Simulation summary

- PdCoO2 delafossite(11-20) slab, film 7.0 angstroms in thickness: r²SCAN work function 4.5 eV; vs experiment: PdCoO2 (R-3m): work function = 7.8 eV (single crystal, (0001) face, scanning tunnelling microscopy)
- SnGe (Fmmm): PBE energy of formation 0.1 eV/atom
- greenockite (CdS): r²SCAN lattice constant a 4.168 Å, lattice constant c 6.773 Å, density 4.709 g/cm³, mean distance to the nearest neighbour 2.547 Å, shortest distance between two atoms 2.547 Å; vs experiment: a = 4.136, c = 6.714 Å, density = 4.9 g/cm³ (greenockite, 298 K)
- Al2CTe(11-20) slab (No. 160), film 5.4 angstroms in thickness: PBEsol ionization energy 4.4 eV
- Mg2Zn3O5 (C2/m), (100) surface, 6.8 Å film: PBE ionization energy 5.2 eV
- SnGe7 (P-43m), neutral Sn vacancy, 32-atom cell, Ge-rich: vdW-DF-cx (remark: doubtful: it includes the strain energy of another functional's geometry) defect formation energy 2.5 eV
- tungstenite (WS2) (No. 194), sulfur-site chlorine, (0001)-oriented, in-plane biaxial strain of +2.4%, 1 of 16 sites doped: rev-vdW-DF2 calculated widest gap near the Fermi level 0.478 eV, calculated gap between filled and empty levels 0.000 eV; vs experiment: undoped WS2 (P63/mmc): band gap = 1.35 eV (indirect)
- MgAl (No. 166), aluminum-site germanium, on 1 of 16 sublattice sites: PBEsol density of states within about 0.4 eV of the Fermi level 0.435 states/eV per atom
- SnGeS2Se2 (No. 8), 2D form, 2L: HSE06@PBE (remark: doubtful: the step to a band edge, which was taken from another method's bands, may not hold here) calculated smallest direct gap 1.022 eV
- LaY2LuO6 (No. 156): HSE06@PBE calculated smallest direct gap 6.294 eV
- Hf3VSe8 (C2/m): PBE+D3(BJ) (remark: doubtful) mean spacing of the layers 6.027 Å
- MoSeTe (No. 186): GLLB-SC hole mass (harmonic mean over directions) 1.169 m_e
- BaSrGa3Al (P3m1), La substituting for Sr, 1 in 4: PBEsol density of states within about 0.4 eV of the Fermi level 0.611 states/eV per atom
- LaCu2Si2 (No. 139), silicon-site arsenic, on 1 of 10 sublattice sites: revPBE+D3(BJ) (remark: doubtful: it includes the strain energy of another functional's geometry) substitution energy -0.4 eV
- ordered Zr0.5Ti0.5N(10-10) slab (No. 166), film 5.4 angstroms in thickness: PBE mean distance to the nearest neighbour 1.996 Å, distance between the film's outermost nuclei 4.241 Å, shortest distance between two atoms 1.921 Å
- Sb2SSeTe (P21/m), sheet, 1 layer: r2SCAN+rVV10 ionization energy 5.3 eV
- Li3PS4(100) slab (No. 121), film 5.5 angstroms in thickness: PBE0@PBE ionization energy 6.8 eV
- 3R-MoSe2, 2D form, 3L: WC (remark: doubtful) electron affinity 4.0 eV
- Mo6C5 (No. 12): r²SCAN density of states within about 0.4 eV of the Fermi level 0.565 states/eV per atom
- ordered Ge0.625Si0.375 (No. 156), silicon-site phosphorus (site 1 of 6), on 1 of 18 sublattice sites: PBEsol (remark: doubtful) net spin moment of the cell 0.299 μB, largest spin moment on one atom 0.018 μB
- Zn2GeSiN4 (No. 7): r2SCAN0 calculated band gap 4.8 eV
- Pd6Pt2GeSi7 (No. 6): PBE (remark: doubtful: it includes the strain energy of another functional's geometry) energy of mixing from Pt8GeSi7 and Pd8GeSi7 in the Pm structure -8.229 meV/atom
- TiZrNTe2 (No. 160), 2D form, 3L: PBE+D3(BJ) (remark: doubtful) work function 4.4 eV
- beta-InSe (No. 194), 2D form, 3L: HSE06@PBE calculated band gap 1.5 eV; vs experiment: InSe (P63/mmc): band gap = 1.34 eV (as the energy of the lowest free exciton, at 17 K, by optical absorption, on a single crystal)